Q: What does DD-r2SCANH give for zabuyelite (lithium carbonate)?
A: The theoretical band gap is 10.3 eV.
When it is measured, the optical gap is 7.5 eV (roughly, between 7.1 and 7.6 eV by the onset's assumed shape, at 295 K, by reflection electron energy loss spectroscopy).

Task: estimate the r2SCAN+rVV10 result for C49 titanium disilicide.
Answer: formation energy -0.6 eV per atom
In the lab, TiSi2 (orthorhombic, Fddd) shows a formation enthalpy of -42.9 kcal/mol.

Q: What does r2SCAN+rVV10 give for La4ZnTe3 in Pm-3m?
A: The volume is 33 Å³ per atom.

Task: estimate the r2SCAN+rVV10 result for NiSi₃₂ in I-43m (NM calculation).
Answer: formation energy 0.0 eV per atom

Q: What does r2SCAN meta-GGA give for the (10-1) Ca₅P₈ surface in C2/m?
A: The surface energy is 0.7 J/m².

Task: estimate the DFT (PBEsol) result for Sc2Ni2In in P4/mbm.
Answer: volume 16 Å³ per atom

Task: estimate the DD-r2SCANH result for KErW2O8 in C2/c (remark: 4f levels left out).
Answer: excess of the least direct gap over the band gap by DD-r2SCANH 0.02 eV

Task: estimate the r2SCAN meta-GGA result for the (010) surface of BaMg2Pt in Cmcm.
Answer: adsorption energy of H by r2SCAN -0.54 eV, adsorption energy of CO by r2SCAN -1.313 eV and adsorption energy of H less that of CO by r2SCAN 0.77 eV

Task: estimate the r2SCAN+rVV10 result for ZnMnIn₄S₈ in Cm.
Answer: largest atomic moment 4.33 μB, magnetisation 0.00 T and lead of parallel spins over the best other order -9 meV per magnetic atom

Q: What does r2SCAN+rVV10 give for Ba₃Zn₅ in P6₃/mmc?
A: The bulk modulus is 34 GPa.

Task: estimate the r2SCAN meta-GGA result for La₅PTe₄ in I4/mmm.
Answer: magnetic moment 0.0 μB per atom

Q: What does r2SCAN meta-GGA give for Nb₂Mo₂C₃ in C2/m?
A: The formation energy is -0.4 eV per atom.

Task: estimate the r2SCAN meta-GGA result for ThSc₂Mg in P4/mmm.
Answer: density 5.57 g/cm³, energy above competing phases 0 meV/atom, cohesive energy 3.95 eV/atom and states at Fermi level 1.00 per eV per atom

Task: estimate the r2SCAN meta-GGA result for YNiGe₃ in Cmmm.
Answer: magnetic moment 0.0 μB per atom

Task: estimate the DFT-LDA result for the (110) CaF2-type nickel disilicide surface (NM calculation).
Answer: work function 4.8 eV
Experimentally, NiSi2 (Fm-3m) has a work function of 5.03 eV.

Task: estimate the DFT (PBEsol) result for scandium monosulfide in P6₃/mmc.
Answer: formation energy -2.0 eV per atom
When ScS (NaCl type, Fm-3m) is measured, the formation enthalpy is -413 kJ/mol, or -2.14 eV/atom (298 K).

Task: estimate the r2SCAN meta-GGA result for the (100) barium metatantalate surface in Pbam.
Answer: ionization energy 6.1 eV

Task: estimate the r2SCAN meta-GGA result for the neutral copper vacancy (V_Cu) in CuPS in Pnma.
Answer: change of the net moment by a vacancy 0.00 μB

Q: What does band alignment in G0W0 (on r2SCAN's bands) give for the (11-20) Bi₃ScS₆ surface in R-3?
A: The ionisation energy by G0W0 is 6.18 eV and the electron affinity by G0W0 at the most stable face is 3.77 eV.

Q: What does r2SCAN meta-GGA give for CaCu₅ in P6/mmm?
A: The volume is 15 Å³ per atom.

Q: What does r2SCAN meta-GGA give for LaIr₃Ge₂ in P6/mmm?
A: The density is 13.45 g/cm³, the energy above competing phases is 8 meV/atom, the cohesive energy is 6.22 eV/atom and the states at Fermi level is 0.22 per eV per atom.

Task: estimate the r2SCAN meta-GGA result for the (122) surface of Ta3Nb13 in Amm2.
Answer: surface energy 2.4 J/m²

Task: estimate the HSE06 hybrid DFT result for strontium germanate in P-1.
Answer: theoretical least direct gap 5.18 eV, theoretical band gap with spin-orbit coupling 5.18 eV, density 4.53 g/cm³ and energy above competing phases -52 meV/atom
In experiments on SrGeO3 (cubic perovskite, Pm-3m), the smallest direct gap is 3.5 eV and the band gap is 2.7 eV. In experiments on SrGeO3 (triclinic, P-1), the density is 4.47 g/cm³ (direct density measurement).

Task: estimate the RPBE result for the (110) Fe₁₃Co₃ surface in P4/mmm.
Answer: adsorption energy of O by RPBE -0.642 eV